Computed values

beta-Y$_2$NCl$_3$ was studied in DFT (PBEsol), where its volume equals 22.2 Å³ per atom. In the lab, it shows a volume of 21.86 Å³/atom (diffraction).
Substitutional zirconium on the scandium site in ScIrCoGa (#216) (1 in 8) was studied in DFT (r2SCAN) (remark: doubtful), where its spin polarisation near the Fermi level equals 10.86 % and its net spin moment of the cell equals 2.885 μB.
Substitutional chlorine on the tellurium site in zinc blende MgTe (1 in 16) was studied in DFT (r2SCAN), where its lattice constant a equals 6.445 Å, its mean distance from the doped site to its 4 nearest neighbours equals 2.708 Å and its change in volume per atom equals -0.948 %.
Substitutional antimony on the tin site (site 1 of 2) in ordered PbSn$_2$S$_{1.5}$Se$_{1.5}$ (#10) (1 in 8) was studied in hybrid DFT (HSE06) (remark: doubtful: it includes the strain energy of another functional's geometry), where its substitution energy equals 0.95 eV.
The (100) surface of HfO2 (C2/m) (5.2 Å film) was studied in WC (remark: doubtful: it includes the strain energy of another functional's geometry), where its surface energy equals 1.05 J/m².
A (010) slab of La$_3$Au$_2$Si$_4$ (#12) (8.5 Å film) was studied in DFT (r2SCAN), where its surface energy equals 1.21 J/m².
Within r²SCAN+SOC, substitutional gallium on the gold site in CaAu$_2$In (#225) (1 in 16) (remark: doubtful) is found to have a substitution energy of 0.67 eV.
Within SevenNet-0 (machine-learned potential), a neutral Sn-on-Al antisite in SnAl2O4 (Ama2) (42-atom cell, from the pure elements) is found to have a defect formation energy of 4.97 eV.
Within BEEF-vdW, a (110) slab of Mg$_3$AuZn$_2$ (#123) (4.7 Å film) is found to have a surface energy of 0.73 J/m².
Within DFT (r2SCAN), a thin (101)-oriented layer of NbPd (about 9 Å thick ({111} on the underlying cubic axes), with Mn for the outermost Nb) is found to have a density of states within about 0.2 eV of the Fermi level of 0.688 states/eV per atom, a spin polarisation near the Fermi level of -3.01 % and a largest spin moment on one atom of 4.248 μB.
PtSi$_4$P$_4$ (#1) was studied in DFT (r2SCAN), where its lattice constant a equals 5.104 Å, its lattice constant b equals 5.939 Å and its lattice constant c equals 6.146 Å.
Within WC, a (110) film of BaSrIn (about 14 Å thick, with Ca for the outermost Ba) is found to have a density of states within about 0.2 eV of the Fermi level of 1.210 states/eV per atom.